First-principles data

[hybrid DFT (HSE06)] r-BN (R3m), +3% uniaxial strain along [11-20]: calculated lowest direct band-gap energy E_dir = 5.991 eV [lab value: BN (hexagonal (h-BN), P63/mmc): smallest direct gap 6.4 eV (film, 300 K, photocurrent spectroscopy)]
[hybrid DFT (HSE06)] CLaO (C2/m): calculated lowest direct band-gap energy E_dir = 4.499 eV
[TPSSh] Na2LiTaS4 (P-42m): calculated lowest direct band-gap energy E_dir = 4.159 eV
[GW (G₀W₀@r2SCAN)] Ca2MgS3 (P-3m1): calculated lowest direct band-gap energy E_dir = 5.409 eV
[hybrid DFT (HSE06)] Br6K2LaRb (R3): calculated lowest direct band-gap energy E_dir = 5.884 eV
[DFT-PBEsol] K3Mg2F7 (I4/mmm): calculated lowest direct band-gap energy E_dir = 6.928 eV
[GW (G₀W₀@HSE06)] CdS2Zn (P63mc): calculated lowest direct band-gap energy E_dir = 2.904 eV
[hybrid DFT (HSE06)] BaO8TiV2 (P-3m1), at the lattice parameters of BaHfV2O8: calculated lowest direct band-gap energy E_dir = 3.732 eV
[DFT (r2SCAN)] BeZn4S4Te (R3m): calculated lowest direct band-gap energy E_dir = 0.840 eV
[DFT-PBEsol] alpha-tin monosulfide (Pnma), -1.5% [010] uniaxial strain: calculated lowest direct band-gap energy E_dir = 0.661 eV [lab value: unstrained SnS (orthorhombic puckered-layer (Pmcn), Pnma): smallest direct gap 1.28 eV (300 K, polarized reflection/transmission)]
[hybrid DFT (HSE06)] Ga4MgO7 (C2/c), pressurized to 6 GPa: calculated lowest direct band-gap energy E_dir = 4.727 eV
[r2SCAN50+SOC] HgSTe4Zn4 (R3m), uniaxial ε_[1-100] = +1%, ε⊥ = 0: calculated lowest direct band-gap energy E_dir = 2.674 eV, total energy per atom referenced to zero strain = 0.773 meV per atom, uniaxial tensile stress (negative in compression) = 0.885 GPa
[hybrid DFT (HSE06)] GaMgScSe2Te2 (C2), at the lattice parameters of MgGaAlSe2Te2: calculated lowest direct band-gap energy E_dir = 2.327 eV
[HSE06+D3(BJ)] SSe7Sn3Ti (P3m1): calculated lowest direct band-gap energy E_dir = 0.980 eV, directional harmonic mean hole mass ⟨1/mh*⟩⁻¹ = 0.226 m0
[hybrid DFT (HSE06)] HfS3Se3Zr2 (P3m1), at the lattice parameters of TiZr2S3Se3: calculated lowest direct band-gap energy E_dir = 1.961 eV
[DD-RSH-CAM] CdMg4S6Zn (C2/m), pressurized to 20 GPa: calculated lowest direct band-gap energy E_dir = 3.447 eV
[HISS] Sn6SiO8 (F-43m), at 2.5 GPa: calculated lowest direct band-gap energy E_dir = 2.583 eV
[DFT (r2SCAN)] Ge2HfO8Ti (Pmmm): calculated lowest direct band-gap energy E_dir = 1.762 eV
[LC-ωPBE] Ge3STe2 (Cm): calculated lowest direct band-gap energy E_dir = 4.598 eV
[hybrid DFT (HSE06)] CdMg2O3 (Cmcm): calculated lowest direct band-gap energy E_dir = 4.062 eV
[DFT (LDA)] K4Ta3NbO12 (Im-3m): calculated lowest direct band-gap energy E_dir = 1.907 eV
[DD-r2SCANH] O6PbSc2Ti (R3), under biaxial strain of +2.4% in the (0001) plane: calculated lowest direct band-gap energy E_dir = 4.378 eV
[MN12-SX] K2Te (Fm-3m), +1.5% uniaxial strain along [001]: calculated lowest direct band-gap energy E_dir = 2.233 eV
[HISS] AgGaMg2Te4 (I-42m): calculated lowest direct band-gap energy E_dir = 2.568 eV, directional harmonic mean hole mass ⟨1/mh*⟩⁻¹ = 0.435 m0, G_Hill = 15.96 GPa, E_Hill = 42.52 GPa, elastic stiffness constant C11 = 55.94 GPa, elastic stiffness constant C12 = 35.27 GPa
[GW (G₀W₀@HSE06)] Mg3STe2 (Imm2): calculated lowest direct band-gap energy E_dir = 3.795 eV
[hybrid DFT (HSE06)] PbSe3TeZn3 (R3m), at the lattice parameters of CdZn3Se3Te: calculated lowest direct band-gap energy E_dir = 1.859 eV
[HISS] AsBiLu2O8 (C2), at the lattice parameters of Lu2BiSbO8: calculated lowest direct band-gap energy E_dir = 3.762 eV
[hybrid DFT (HSE06)] Ag2VPO6 (C2/m), +1% biaxial strain in the (010) plane: calculated lowest direct band-gap energy E_dir = 3.410 eV
[HSE06+D3] β-indium monoselenide (P63/mmc): calculated lowest direct band-gap energy E_dir = 1.292 eV [lab value: band gap 1.27 eV (300 K, optical absorption)]
[evGW@r2SCAN] HfSi3C4 (P-4m2): calculated lowest direct band-gap energy E_dir = 1.724 eV
[hybrid DFT (HSE06)] BaBiHgRb (F-43m), at the lattice parameters of KBaHgBi: calculated lowest direct band-gap energy E_dir = 1.425 eV
[hybrid DFT (HSE06)] MgO2Zn (R-3m), +1.8% shear deformation between [0001] and [11-20]: calculated lowest direct band-gap energy E_dir = 4.792 eV [lab value: MgO2Zn (alloy, P63mc): band gap 4.5 eV (film)]